Computed values

Within r2SCAN meta-GGA, the Mn-Co-Pt-Ni compound Mn2Co3PtNi2 (Cmmm) is found to have a DOS within ~0.4 eV of EF of 0.699 states/eV per atom, a degree of spin polarisation around EF of -50.75 %, a GH of 68.38 GPa, a Hill-averaged Young's modulus of 180.5 GPa, a largest local magnetic moment (spin contribution) of 3.695 μ_B and a Voigt-Reuss-Hill Poisson ratio ν_VRH of 0.320.
The (010) face of titanium manganese antimonide (TiMnSb) (Pnma) (7.6 Å slab) was studied in r2SCAN+rVV10 (remark: doubtful), where its net magnetization equals 0.67 μB per atom.
The (110) surface of Sr2PdCuAs4 (Amm2) (7.9 Å film) was studied in HSE06 hybrid DFT, where its work function φ equals 3.80 eV.
Within r2SCAN meta-GGA, a Pt atom occupying a Ni lattice site (6-fold site) in nickel gold selenide (Ni2AuSe3) (P-3m1) (1 out of 12) is found to have a lattice constant a of 7.077 Å, a unit-cell edge length c of 5.026 Å, an average distance from the impurity site to the 6 nearest atoms of 2.529 Å and a change in average atomic volume of 1.370 %.
the (100) stannite copper iron tin sulphide surface (8.1 Å slab) was studied in DFT (PBEsol) (remark: not the ground state), where its mean nearest-neighbor separation equals 2.224 Å, its film thickness (nucleus to nucleus) equals 7.761 Å and its minimum interatomic distance equals 2.132 Å.
Within r2SCAN+SOC, the Zr-Pt-Ga compound Zr2Pt2Ga (C2/c) is found to have a DOS within ~0.2 eV of EF of 0.731 states/eV per atom.
Experiment gives bulk AgSbS2 (phase not stated) a band gap of 1.73 eV. Within rMS-RPBEl, the (100) face of silver antimony disulfide (AgSbS2) (P4mm) (5.5 Å slab) (remark: doubtful) is found to have a calculated energy gap of 1.28 eV.
Within MS-PBEl, the (010) surface of TiWB2 (Pmc21) (13.4 Å film) is found to have a DOS within ~0.2 eV of EF of 0.364 states/eV per atom.
Within BEEF-vdW, Zr substituting for Ta (site 2 of 3) in TiTa3Mo4 (P4/mmm) (1 in 12) is found to have a ΔE_sub of 0.67 eV.
Within MS1, the (11-20) surface of Y2Ni2Te (P-6m2) (8.0 Å film) (remark: doubtful: it includes the strain energy of another functional's geometry) is found to have a surface energy of 1.13 J m-2.
Within r2SCAN meta-GGA, a neutral Pd self-interstitial in palladium antimonide (Pd3Sb2) (Ibam) (30-atom host supercell) is found to have a greatest distance moved by any host atom of 0.322 Å.
A neutral Pd vacancy (next to 2 In, 8 Pd and 2 Ti) in TiPd6In (P4/mmm) (32-atom cell) was studied in HSE06 hybrid DFT, where its DOS within ~0.4 eV of EF equals 0.227 states/eV per atom.
The (101) face of Sc-Ti-Rh compound ScTi4Rh5 (P4/mmm) (11.7 Å slab) was studied in r2SCAN+SOC, where its DOS within ~0.2 eV of EF equals 0.742 states/eV per atom.
Ni2CaP2O8 (R-3) was studied in r2SCAN meta-GGA, where its calculated width of the largest electronic gap close to EF equals 3.189 eV and its calculated E_gap (HOMO-LUMO) equals 3.189 eV.
An Au atom occupying a Cd lattice site in cadmium mercury oxide (Cd2HgO3) (R-3m) (1 out of 8) was studied in SevenNet-0 (machine-learned potential), where its ΔE_sub equals 2.32 eV.
A Si atom occupying a Ga lattice site in Mg-In-Ga compound Mg9InGa2 (P4/mmm) (1 out of 8) was studied in r2SCAN-L, where its DOS within ~0.4 eV of EF equals 0.393 states/eV per atom.
A sheet of HfTaS2Se2 (C2/m) (1 layer) was studied in r2SCAN+D3(BJ), where its cleavage energy equals 0.40 J m-2.
Within MS1, the (110) face of magnesium tin nitride (MgSnN2) (I-42d) (6.8 Å slab) is found to have a VBM depth below vacuum of 5.21 eV.
The (110) face of strontium calcium oxide (Sr4CaO5) (I4/m) (16.9 Å slab) was studied in DFT (PBEsol), where its electron affinity (EA) equals 1.04 eV.
Within HSE06 hybrid DFT, a F atom occupying an O lattice site in infinite-layer CuCaO2 (1 out of 16) is found to have a ΔE_sub of -1.63 eV.
Measurements on undoped AgCsPSe3 (P21/c) find a band gap of 2.55 eV (powder, 295 K, diffuse reflectance). Neutral Li at an interstitial site in AgCsPSe3 (P21/c) (24-atom host supercell) was studied in HSE06 hybrid DFT, where its calculated width of the largest electronic gap close to EF equals 1.596 eV and its calculated E_gap (HOMO-LUMO) equals 0.000 eV.
PdSnS (Pca21) was studied in DFT (PBEsol), where its GH equals 49.45 GPa, its Hill-averaged Young's modulus equals 129.4 GPa, its Voigt-Reuss-Hill Poisson ratio ν_VRH equals 0.308, its longitudinal acoustic velocity (polycrystalline average) equals 4.880 km s⁻¹, its transverse elastic wave velocity in the polycrystal equals 2.570 km s⁻¹ and its Debye temperature ΘD from the average sound velocity equals 320.5 K.
The (100) surface of CoCrAs2 (Pmn21) (5.2 Å film) was studied in DFT (PBEsol), where its net magnetization equals 0.68 μB per atom.
Within r2SCAN meta-GGA, the Y-Ga-Bi compound Y6GaBi2 (P31m) is found to have a lattice constant a of 8.350 Å and a unit-cell edge length c of 4.310 Å.
Within PET-MAD-S 1.6 (machine-learned potential), Pd2Sr2Si3Ge3 (C2) is found to have a compression modulus of 80 GPa.
Zn substituting for Mg in MgIn2GeN4 (I-42m) (1 in 4) was studied in DD-r2SCANH, where its calculated width of the largest electronic gap close to EF equals 2.209 eV and its calculated E_gap (HOMO-LUMO) equals 2.209 eV.
Within HSE06 hybrid DFT, a neutral Al self-interstitial in AlIn4P4Sb (Imm2) (pure-element reservoirs, 30-atom supercell) (remark: doubtful: it includes the strain energy of another functional's geometry) is found to have a defect formation enthalpy ΔHf of 3.02 eV.
Within DFT (PBEsol), AuTlThSeS2 (Cmcm) is found to have a ΔHf of -1.06 eV/atom.
Within HSE06 hybrid DFT, neutral H at an interstitial site in Y-Zn-Al compound Y2ZnAl (P4/mmm) (pure-element reservoirs, 32-atom supercell) (remark: doubtful: it includes the strain energy of another functional's geometry) is found to have a defect formation enthalpy ΔHf of -0.27 eV.
Within HSE06 hybrid DFT, the (10-10) face of rubidium lithium titanium chloride (Rb2LiTiCl6) (P-3m1) (18.1 Å slab) is found to have a mean nearest-neighbor separation of 2.639 Å and a film thickness (nucleus to nucleus) of 16.30 Å.
Within PET-MAD-S 1.6 (machine-learned potential), strontium indium gallium sulfide (Sr2In3GaS8) (P222) is found to have a ΔHf of -1.28 eV/atom.
Within DFT (PBEsol), MgHfAs2 (R3m) is found to have an atomic volume of 20.4 Å^3/atom.